Computed values

- Cu1 Se2 Sr1 Te1 Y1 in Cmcm: r2SCAN+rVV10 pressure coefficient of the band gap dE_g/dP -1.5 meV/GPa, calculated band gap volume deformation potential 0.07 eV, calculated dE_g^dir/d ln V -0.32 eV, bulk modulus 43.4 GPa
- Ca4 O9 V2 in P3̄c1: DFT (r2SCAN) pressure coefficient of the band gap dE_g/dP 20.0 meV/GPa, calculated band gap volume deformation potential -2.49 eV, calculated dE_g^dir/d ln V -2.52 eV, bulk modulus 125 GPa
- aluminum monotelluride in R3̄m: r2SCAN+rVV10 pressure coefficient of the band gap dE_g/dP -231 meV/GPa, calculated band gap volume deformation potential 5.17 eV, calculated dE_g^dir/d ln V -0.64 eV, bulk modulus 22.4 GPa
- Zn3Al4Cr2O12 in C2/m: r2SCAN+U pressure coefficient of the band gap dE_g/dP 9.2 meV/GPa, calculated band gap volume deformation potential -1.92 eV, logarithmic volume derivative of the magnetic moment 0.15, bulk modulus 207 GPa
- Ca6 In1 N5 in P6₃/mcm: DFT (r2SCAN) pressure coefficient of the band gap dE_g/dP -9.9 meV/GPa, calculated band gap volume deformation potential 0.67 eV, calculated dE_g^dir/d ln V 0.67 eV, bulk modulus 68.3 GPa
- Ba2 Nb3 O12 W1 in R3̄m: r2SCAN+U pressure coefficient of the band gap dE_g/dP 23.1 meV/GPa, calculated band gap volume deformation potential -2.23 eV, calculated dE_g^dir/d ln V -2.42 eV, logarithmic volume derivative of the magnetic moment 0.05, bulk modulus 96.6 GPa
- T-phase bismuth ferrite: r2SCAN+U pressure coefficient of the band gap dE_g/dP 8.0 meV/GPa, calculated band gap volume deformation potential -0.78 eV, calculated dE_g^dir/d ln V 1.06 eV, logarithmic volume derivative of the magnetic moment 0.14, bulk modulus 97.6 GPa [measured: BiFeO3 (R3c): bulk modulus 100 GPa (powder, synchrotron XRD in a diamond anvil cell at room temperature); BiFeO3 (phase not stated): pressure slope of the gap -58 meV/GPa (bulk, low pressure, below about 3.4 GPa)]
- Cs2SiTe4 in C2/m: r2SCAN+rVV10 pressure coefficient of the band gap dE_g/dP -182 meV/GPa, calculated band gap volume deformation potential 2.43 eV, calculated dE_g^dir/d ln V 2.49 eV, bulk modulus 13.3 GPa
- palladium bromide in C2/c: r2SCAN+rVV10 pressure coefficient of the band gap dE_g/dP -84.1 meV/GPa, calculated band gap volume deformation potential 1.28 eV, calculated dE_g^dir/d ln V 0.82 eV, bulk modulus 15.2 GPa
- CaO in P63/mmc: DFT (r2SCAN) pressure coefficient of the band gap dE_g/dP 1.5 meV/GPa, calculated band gap volume deformation potential -0.17 eV, calculated dE_g^dir/d ln V -0.15 eV, bulk modulus 115 GPa [measured: CaO (lime, Fm-3m): bulk modulus 111 GPa (298 K, isothermal)]
- Bi1 O6 Ru1 Sb1 in P3̄1c: DFT (r2SCAN) pressure coefficient of the band gap dE_g/dP -5.3 meV/GPa, calculated band gap volume deformation potential 0.73 eV, calculated dE_g^dir/d ln V 0.72 eV, logarithmic volume derivative of the magnetic moment 0.31, bulk modulus 138 GPa
- Na2LiAlF6 in P21/c: DFT (r2SCAN) pressure coefficient of the band gap dE_g/dP 103 meV/GPa, calculated band gap volume deformation potential -6.78 eV, calculated dE_g^dir/d ln V -6.79 eV, bulk modulus 66.0 GPa
- C₁₀H₁₂S₄ in P1̄: r2SCAN+rVV10 pressure coefficient of the band gap dE_g/dP -8.6 meV/GPa, calculated band gap volume deformation potential 0.10 eV, calculated dE_g^dir/d ln V 0.66 eV, bulk modulus 11.6 GPa
- C₂₀H₂₆MnN₄O₁₂S₂ in P1̄: r2SCAN+rVV10 pressure coefficient of the band gap dE_g/dP -67.4 meV/GPa, calculated band gap volume deformation potential 1.63 eV, calculated dE_g^dir/d ln V 1.65 eV, logarithmic volume derivative of the magnetic moment -0.01, bulk modulus 24.1 GPa
- rock-salt rubidium iodide in Fm3̄m: r2SCAN+rVV10 pressure coefficient of the band gap dE_g/dP 191 meV/GPa, calculated band gap volume deformation potential -2.41 eV, calculated dE_g^dir/d ln V -2.41 eV, bulk modulus 12.6 GPa [measured: pressure slope of the gap 197 meV/GPa (NaCl structure, from exciton energy shift), bulk modulus 10.6 GPa (300 K)]
- Mo1 O7 P2 in P2₁/c: r2SCAN+U pressure coefficient of the band gap dE_g/dP 5.3 meV/GPa, calculated band gap volume deformation potential -0.42 eV, logarithmic volume derivative of the magnetic moment 0.10, bulk modulus 80.5 GPa